Simulation summary

Within r²SCAN, CaCrO3 (Pnma) is found to have a volume of 10.4 Å³ per atom.
Ir2Ba4O9 (P321) was studied in r²SCAN, where its volume equals 16.7 Å³ per atom.
Within r²SCAN, CrAg20Au15 (Pmm2) is found to have a volume of 17.3 Å³ per atom.
Within r²SCAN, beta-AuTi3 is found to have a volume of 16.5 Å³ per atom. Experimentally, it has a volume of 16.54 Å³/atom (diffraction).
Within r²SCAN, LiCo8Ni23 (P4/mmm) is found to have a volume of 10.7 Å³ per atom.
Ir3Sc2Si4 (Cmce) was studied in r²SCAN, where its volume equals 15.2 Å³ per atom.
hexagonal TiBaO3 (P6_3/mmc) was studied in HSE06, where its volume equals 13.1 Å³ per atom. Measurements on TiBaO3 (P63/mmc) find a volume of 13.21 Å³/atom (296 K, diffraction).
Bi4O4Se3 (Amm2) was studied in HSEsol, where its volume equals 19.1 Å³ per atom.
defect chalcopyrite CdGa2Se4 (I-4) was studied in r2SCAN+rVV10, where its volume equals 25.5 Å³ per atom. Experimentally, it has a volume of 25.28 Å³/atom (diffraction).
Within r2SCAN+rVV10, ordered Mg0.8Zn0.2Se (Cmc2_1) is found to have a volume of 25.3 Å³ per atom.
Within HSE06, Bi16O39BFS7 (P1) (spin polarization neglected) is found to have a volume of 14.6 Å³ per atom.
IrZrNd (P4/nmm) was studied in r²SCAN, where its volume equals 24.3 Å³ per atom.